| formula | symmetry | system | method | remark | result | measured |
|---|---|---|---|---|---|---|
| Al<sub>6</sub>VGaO<sub>12</sub> | R3 | - | SevenNet-l3i5 (machine-learned potential) | - | mean atomic volume 9 Å³/atom | - |
| SnPbSTe | R3m | (11-20) surface, 6.6 Å film | PBE | - | surface formation energy 0.3 J m-2 | - |
| zinc-blende ZnSe | F-43m | - | PET-OMAD-S (machine-learned potential) | - | mean atomic volume 22 Å³/atom | volume = 22.76 Å³/atom (diffraction) |
| pyrargyrite Ag<sub>3</sub>SbS<sub>3</sub> | R3c | - | PBEsol | - | unit-cell edge length a 10.64 angstrom; unit-cell parameter c 9.119 angstrom | a = 11.046, c = 8.721 Å (diffraction) |
| SnGeSi<sub>4</sub> | Imm2 | (010) face, 4.0 Å film, hydrogen-capped | PW91 | - | E<sub>vac</sub> − E<sub>CBM</sub> 3.3 eV | - |
| In<sub>3</sub>P<sub>2</sub>Sb | P3m1 | antimony-site selenium, 1 in 4 | PBE | - | substitutional energy -0.7 eV | - |
| body-centered cubic K | - | - | PBEsol | doubtful | unit-cell edge length a 5.169 angstrom; average nearest-neighbor distance 4.477 angstrom; mean separation ⟨d⟩ between potassium and its 8 closest neighbors 4.477 angstrom | a = 5.344 Å (bcc, 298 K) |
| Cs4Br3Cl | Im-3m | - | revPBE | - | calculated band gap 5.0 eV | - |
| SnSi2GeO8 | P1 | - | r2SCAN | - | Γ-point frequency of the computational cell's topmost phonon branch 1152 cm⁻¹; enthalpy of mixing ΔH<sub>mix</sub> from the C2 end members SnSi<sub>3</sub>O<sub>8</sub> and SnGe<sub>3</sub>O<sub>8</sub> 2.208 meV/atom | - |
| ordered KTa<sub>0.5</sub>Nb<sub>0.5</sub>O<sub>3</sub> | Fm-3m | neutral potassium monovacancy, 30-atom cell, from the pure elements | PBE | doubtful: it includes the strain energy of another functional's geometry | E<sub>f</sub> 4.3 eV | - |
| ordered Sn<sub>0.5</sub>Si<sub>0.5</sub>STe<sub>0.75</sub>Se<sub>0.25</sub> | - | 2D form | vdW-DF-C09 | doubtful: it includes the strain energy of another functional's geometry | mixing enthalpy ΔH<sub>mix</sub> with respect to SnSiS<sub>2</sub>Se<sub>2</sub> and SnSiS<sub>2</sub>Te<sub>2</sub> in the same 2D structure -2.897 meV/atom | - |
| HfC | I4/mmm | - | PBE | - | density of states N(E) averaged over approximately E<sub>F</sub> ± 0.4 eV 0.147 states/eV per atom | - |